compound	space group	system	observed	theory	remark	result
Ba1 Li2 S1 Se3 Si1	Cm	-	-	PET-OMat-S (machine-learned potential)	-	volume 24.9 Å³/atom
PdAu2Sn6	C2/m	(100) surface, 10.1 Å film	-	HSE12s	-	computed band gap 0.00 eV
F8 Ni1 Pd2	C2/m	(100) face, 4.5 Å film	-	HISS	not the ground state; doubtful	net magnetic moment 0.18 μB/atom
As2 Ga3 In4 Sb5	P1	neutral missing arsenic atom (next to 4 Ga and 2 In), 28-atom cell	-	GGA-PBEsol	-	mean outward shift of the defect site's first shell of neighbours 0.309 Å; largest shift of a host atom 0.396 Å
Co1 Mo5 Ru8	Cm	lead atom occupying a molybdenum lattice site (next to 8 Mo and 4 Ru), 1 in 15	-	optB88-vdW	-	density of states within about 0.4 eV of the Fermi level 0.990 states/eV per atom
O2 Rb1 Sc1	I-42d	(110) face, 6.3 Å film	-	SevenNet-0 (machine-learned potential)	-	surface energy 0.91 J/m2
Ce1 Ni2 P2	I4/mmm	(100) face, 5.8 Å film	-	PBEsol+SOC	-	work function 3.77 eV
AlB2-type YB2	-	(10-11) face, 6.8 Å film	-	r²SCAN+D3(BJ)	-	work function 3.35 eV
BaSrCrO4	P21/m	-	-	HISS	-	largest spin moment on one atom 1.620 μB
Sb1 Sc1 Te4 Tl2	P2/m	cadmium atom occupying a thallium lattice site (site 1 of 2), 1 in 8	-	HSE	-	computed widest gap near the Fermi level 0.297 eV; computed gap between filled and empty levels 0.000 eV
ordered WS0.5Se1.5	P3m1	antimony atom occupying a tungsten lattice site (site 4 of 4), 1 in 12	-	optB88-vdW	doubtful: it includes the strain energy of another functional's geometry	substitution energy 4.77 eV
Ge3 Ru1 Sr1	P63/mmc	neutral missing strontium atom, 30-atom cell	-	r²SCAN	-	mean outward shift of the defect site's first shell of neighbours -0.165 Å; largest shift of a host atom 0.198 Å
rock-salt KBr	Fm-3m	(001) surface, 19.7 Å film	KBr (Fm-3m): ionisation energy 8.37 eV (photoelectric threshold)	WC	-	ionization energy 6.01 eV
Ag2 Ge2 La1 Sr1	P-3m1	(11-20) face, 9.1 Å film	-	GGA-PBEsol	-	surface energy 1.09 J/m2
Al5 Ga2 N7	C2/m	oxygen atom occupying a nitrogen lattice site (next to 5 Al and 1 Ga), 3.57% O	-	HSE	-	computed widest gap near the Fermi level 4.125 eV; computed gap between filled and empty levels 0.000 eV
Sb6 Sc1 Y5	C2/m	-	-	r²SCAN	-	lattice constant a 7.541 Å; lattice constant b 13.06 Å; lattice constant c 7.542 Å
B4 C4 La1 Lu1	P4/m	-	-	SCAN	doubtful: it includes the strain energy of another functional's geometry	energy of mixing from LuB2C2 and LaB2C2 in the P4/mbm structure 37.34 meV/atom
In3Ga2AlN6	R3	Si substituting for Ga (site 1 of 2), 1 in 4	-	PBEsol+D3(BJ)	doubtful: it includes the strain energy of another functional's geometry	substitution energy -0.37 eV
Fe1 Ni7	P-6m2	silver atom occupying a nickel lattice site (site 1 of 4), 14.3% Ag	-	r²SCAN	-	density of states within about 0.4 eV of the Fermi level 1.083 states/eV per atom; spin polarisation near the Fermi level -73.18 %; net spin moment of the cell 7.036 μB; largest spin moment on one atom 2.886 μB
monoclinic Ga2S3	-	antimony atom occupying a sulfur lattice site (site 1 of 3), 1 in 24	-	PET-OMat-S+D3(BJ) (machine-learned potential)	-	substitution energy 2.49 eV
RbO4I	I41/a	-	volume 19.04 Å³/atom (diffraction)	HSE	-	volume 19.7 Å³/atom
Mg1 Mn1 Pd6	I4mm	neutral missing magnesium atom, 32-atom cell	-	HSE12s	doubtful: the cells may be in different spin or electronic states, so their differences needn't come from the stated change	density of states within about 0.4 eV of the Fermi level 0.321 states/eV per atom; spin polarisation near the Fermi level -37.35 %; net spin moment of the cell 24.36 μB
S1 Te1 Ti1	P2/m	iodine atom occupying a tellurium lattice site, 1 in 8	-	rVV10	-	substitution energy -0.74 eV
As1 Co1 Sc2	Amm2	phosphorus atom occupying an arsenic lattice site, 1 in 6	-	r²SCAN	-	lattice constant a 3.863 Å; lattice constant b 3.596 Å; lattice constant c 9.890 Å; mean distance from the doped site to its 9 nearest neighbours 2.652 Å; change in volume per atom -0.825 %
As3 Ba1	P21/c	(001) face, 8.5 Å film	-	r²SCAN+D3(BJ)-ATM	-	surface energy 0.63 J/m2
Mg4 Pt2 Y1	P42/mnm	-	-	GGA-PBEsol	-	bulk modulus 71 GPa
ordered AgIn0.5Ga0.5Te2	I-42m	(100) face, 9.4 Å film	-	HSE	-	ionization energy 5.10 eV
Lu1 Ni1	-	(010)-oriented slab, about 8 Å thick	-	GGA-PBEsol	-	density of states within about 0.2 eV of the Fermi level 0.723 states/eV per atom
Ag1 Au1 Ta1	-	(110)-oriented slab, about 8 Å thick	-	MS-PBEl	-	density of states within about 0.2 eV of the Fermi level 0.646 states/eV per atom
anti-bixbyite Mg3N2	-	-	formation enthalpy -461 kJ/mol (cubic)	r²SCAN+rVV10	-	formation energy -0.96 eV/atom
ordered Sc2CS0.5Se0.5	P-6m2	nitrogen atom occupying a carbon lattice site, 1 in 8	-	BLYP	-	density of states within about 0.4 eV of the Fermi level 0.174 states/eV per atom
Pb4 S5 Se2 Sn3	Cm	germanium atom occupying a tin lattice site (site 1 of 3), 1 in 9	-	HSE	doubtful: it includes the strain energy of another functional's geometry	substitution energy 0.51 eV